MnUF6·3H2O (C2/c): theory against experiment

Density: calculated: r2SCAN+U 4.43 g/cm³ | measured: 4.41 g/cm³ (monoclinic); 4.398 g/cm³ (monoclinic, X-ray density from lattice constants, X-ray diffraction)
Volume: calculated: r2SCAN+U 10.16 Å³/atom | measured: 10.23 Å³/atom (294 K, diffraction)